Simulation summary

Calculations on MgHg2Zn3Se6 (P3m1) with optB88-vdW yield a volume of 26.3 Å³ per atom.

Calculations on CrFeCoSn (F-43m) with DFT (r2SCAN) (remark: doubtful: the cells may be in different spin or electronic states, so their differences needn't come from the stated change) yield a volume of 14.1 Å³ per atom.

With DFT (r2SCAN), we obtain for TlRbCs₂F₄ (P2/m, monoclinic) a volume of 24.4 Å³ per atom.

Calculations on AlAuNb (P6̄m2, hexagonal) with DFT (PBEsol) yield a volume of 16.6 Å³ per atom.

Calculations on ordered Mg₀.₅Cd₀.₅S₀.₅Se₀.₅ (P3m1, trigonal) (under an applied pressure of 1.5 GPa) with PET-OMAD-S (machine-learned potential) yield a volume of 24.7 Å³ per atom.

With MACE-MPA-0 (machine-learned potential), we obtain for MgGe3S2Se2 (R-3m) a volume of 21.2 Å³ per atom.

Calculations on Ag₂PbSe₂ (P3̄m1, trigonal) with revTPSS yield a volume of 24.2 Å³ per atom.

Calculations on AuAl (Pm-3m) with hybrid DFT (HSE06) yield a volume of 16.2 Å³ per atom.

Calculations on MoSi2-type ZnTi₂ (I4/mmm, tetragonal) with hybrid DFT (HSE06) yield a volume of 16.2 Å³ per atom.

Calculations on InNiPdZn (F4̄3m, cubic) with DFT (PBEsol) yield a volume of 14.5 Å³ per atom.

With hybrid DFT (HSE06), we obtain for ordered Hg₀.₂₅Zn₀.₅Cd₀.₂₅Te (Pm, monoclinic) a volume of 32.0 Å³ per atom.

Calculations on rutile-type zirconium dioxide (biaxially strained by +3% in the (001) plane) with MS-PBEl yield a volume of 13.6 Å³ per atom. Experimentally, unstrained ZrO2 (P21/c) has a volume of 11.74 Å³/atom (diffraction).

Calculations on černýite (copper cadmium tin sulfide) (uniaxial strain ε = +3.6% along [100]) with DFT (PBEsol) yield a volume of 20.8 Å³ per atom.

With r²SCAN+D3(BJ), we obtain for calcium thioaluminate (R3̄m, rhombohedral) a volume of 22.0 Å³ per atom.

Calculations on BaSbBiO₆ (P312, trigonal) with PBEsol+U yield a volume of 16.5 Å³ per atom.

With r²SCAN+D3(BJ), we obtain for TaFeCSe₂ (P3m1, trigonal) a volume of 15.5 Å³ per atom.

With AM05, we obtain for LiGe₂H₃O₅ (P1, triclinic) a volume of 12.7 Å³ per atom.

Calculations on lead(II) sulfide (R3m, rhombohedral) with revTPSS yield a volume of 31.5 Å³ per atom. Experiment gives PbS (Fm-3m) a volume of 26.06 Å³/atom (250 K, diffraction).

Calculations on Ti4SiO (P2/m) with rev-vdW-DF2 yield a volume of 14.1 Å³ per atom.

Calculations on SnPt₂Co (P4/mmm, tetragonal) with DFT (PBEsol) (remark: not the ground state) yield a volume of 14.9 Å³ per atom.

With hybrid DFT (HSE06), we obtain for SrNiSn2Si (I4mm) a volume of 21.8 Å³ per atom.

Calculations on Ir₂La (Fd3̄m, cubic) with DFT (r2SCAN) yield a volume of 19.1 Å³ per atom. As measured, it has a volume of 18.92 Å³/atom (diffraction).

With DFT (LDA), we obtain for Bi₃YO₂S₄ (Cm, monoclinic) a volume of 20.3 Å³ per atom.

With r²SCAN+SOC, we obtain for Y2Ga2Se (C2/m) a volume of 22.3 Å³ per atom.